First-principles data

Formula; Symmetry; System; expt.; Method; Remark; Result
triclinic ordered Hf₁.₂₅Zr₀.₂₅Ti₀.₅N; P1; -; -; WC; -; density of states within about 0.4 eV of the Fermi level 0.476 states/eV per atom
orthorhombic Mg₂SiO₄; Cmc2₁; H_O (site 1 of 4), on 1 of 24 sublattice sites; -; AM05; -; "net spin moment of the cell 0.999 μB; largest spin moment on one atom 0.121 μB"
tetragonal ScZrTe; P4/nmm; (100) surface, film thickness 12.2 Å; -; DFT-r2SCAN; -; density of states within about 0.2 eV of the Fermi level 0.773 states/eV per atom
orthorhombic Rb₂Pt₃S₄; Fmmm; Hᵢ×, 36-site supercell; -; r2SCAN+D3(BJ); -; "net spin moment of the cell 1 μB; largest spin moment on one atom 0.278 μB"
tetragonal CaYSn₂; P4/mmm; As_Sn, on 1 of 16 sublattice sites; -; PET-OMat-S (machine-learned potential); -; substitution energy -0.4 eV
tetragonal Hf₅Co₂Au; I4/mcm; Cu_Au, on 1 of 4 sublattice sites; -; HISS; -; density of states within about 0.4 eV of the Fermi level 0.585 states/eV per atom
rhombohedral CdCN₂; R-3m; Be_Cd, on 1 of 13 sublattice sites; -; DFT-HSE06; doubtful: it includes the strain energy of another functional's geometry; substitution energy -1.2 eV
Cu4MnHgGe2Te8; Amm2; -; -; GAM; -; "density of states within about 0.4 eV of the Fermi level 0.137 states/eV per atom; spin polarisation near the Fermi level -1.70 %; largest spin moment on one atom 4.343 μB"
trigonal BaMnS₂O₈; P321; Liᵢ×, 36-site supercell; -; DFT-HSE06; doubtful: the moment doesn't fit the electron count, so bands are partly filled on this k-mesh; "calculated widest gap near the Fermi level 5.472 eV; calculated gap between filled and empty levels 0.000 eV; net spin moment of the cell 14.25 μB; largest spin moment on one atom 4.431 μB"
TiVMo2N4; P3m1; -; -; MACE-MPA-0 (machine-learned potential); -; bulk modulus 369 GPa
monoclinic LiLa₂RuO₆; P2₁/c; Hᵢ×, 40-site supercell; -; DFT-PBEsol; not the ground state; calculated gap between filled and empty levels 0.000 eV
BeTl2GeTe4; I-42m; In substituting for Be, 1 in 4; -; DFT-HSE06; -; "calculated widest gap near the Fermi level 0.756 eV; calculated gap between filled and empty levels 0.000 eV"
PbSnSe2; P4/nmm; (001) surface, 12.1 Å film; -; DFT-HSE06; -; calculated band gap 0.9 eV
tetragonal Ag₂CdGeS₄; I-42m; (100) surface, film thickness 11.2 Å; bulk Ag2CdGeS4 (Pna21): band gap = 2.32 eV (UV/vis/NIR diffuse reflectance); DFT-PBEsol; -; calculated smallest direct gap 1.261 eV
trigonal TaMoS₃Se; P3m1; Sb_Se (next to 3 Ta), on 1 of 6 sublattice sites; -; SevenNet-l3i5 (machine-learned potential); doubtful: it includes the strain energy of another functional's geometry; substitution energy 1.0 eV
Ir2Pt; -; (010) film, about 12 Å thick, with Cu for the outermost Ir; -; DFT-HSE06; -; work function 4.9 eV
double perovskite La₂FeCoO₆; R-3; (11-20) surface, film thickness 5.4 Å; -; DFT-HSE06; -; calculated band gap 2.4 eV
tetragonal TiMoAl₄; I-4m2; V_Al× (next to 8 Al and 4 Mo), vs. pure elements, 48 atoms/cell; -; DFT-PBEsol; doubtful: it relaxed to a cell whose proportions differ from the given one's by over 8%; formation energy 1.5 eV
Sc4AsTe3; I4/mmm; (100) surface, 5.7 Å film; -; r2SCAN+SOC; -; work function 3.5 eV
orthorhombic V₅Si; Cmmm; -; -; r2SCAN+D3(BJ)-ATM; -; density of states within about 0.2 eV of the Fermi level 0.833 states/eV per atom
rhombohedral ordered Cd₀.₄Zn₀.₆Se; R3m; (11-20) surface, film thickness 8.2 Å; -; DFT-r2SCAN; -; ionization potential 6.0 eV
orthorhombic Y₂PtSi₃; Fmmm; V_Y× (next to 4 Pt and 8 Si), 24-site supercell; -; DFT-r2SCAN; -; "mean outward shift of the defect site's first shell of neighbours -0.014 Å; largest shift of a host atom 0.066 Å"
IrPt8; I4/mmm; -; -; OFR2; doubtful: it includes the strain energy of another functional's geometry; formation energy 0.0 eV/atom
Ti3Pd4In2; P-3m1; -; -; r2SCAN+D3(BJ); -; magnetic moment 0.2 μB/atom